Computed values

4H-SiC, doped with 10^17.5 cm⁻³ Al and 10^20.7 cm⁻³ Ge, grown at 1800 °C with anion share 0.5 and 10^−1 bar of hydrogen, annealed at 1200 °C / VASP (PBEsol with hybrid band edges) (remark: hydrogen from H2 or its compound with the anion, whichever gives it the lower chemical potential; in holes, at the solubility limit) / log10 of the maximum achievable doping in cm⁻³: 17.70
Be-doped GaSb (10^20.1 cm⁻³) grown at 700 °C with an anion share of 1 / our DFT code (r2SCAN) / log10 of the p-type carrier density in 1/cm³: 20.10 / acceptor level E_A: 0.00997 eV / solid solubility as log10(atoms/cm³): 20.65 / supersaturation (μ − μ_sat): -0.379 eV
Na3LiMo2O8 [C2/c] / DFT-r2SCAN / calculated density: 3.61 g/cc / ΔE vs. competing phases: 17 meV/atom / cohesive energy: 5.01 eV per atom
B19 WIr [Pmma] / DFT-r2SCAN / atomic volume: 14.9 Å³/atom [expt.: volume = 14.78 Å³/atom (diffraction)]
HfN/2.4 nm HfO2/0.5 nm SiO2 gate stack with 3 C in the O layer / our DFT code (PBE) / V_T: 0.303 V / log₁₀(J_gate): -5.47 A/cm² / gate effective work function: 4.51 eV / ideal work of adhesion: 8.74 J/m²
SmPt3Si [P4mm] / DFT-r2SCAN / atomic volume: 18.0 Å³/atom
BP, doped with 10^18.25 cm⁻³ Be, grown at 1100 °C with anion share 1 / VASP (PBEsol with hybrid band edges) / log10 of the p-type carrier density in 1/cm³: 18.00 / acceptor level E_A: 0.0792 eV / base-10 logarithm of the compensating charge per cubic centimeter: 15.87 / supersaturation (μ − μ_sat): -0.0179 eV
CrUO5(SO4) [P-1] / r2SCAN+rVV10 / net magnetization: 0.00 μB/atom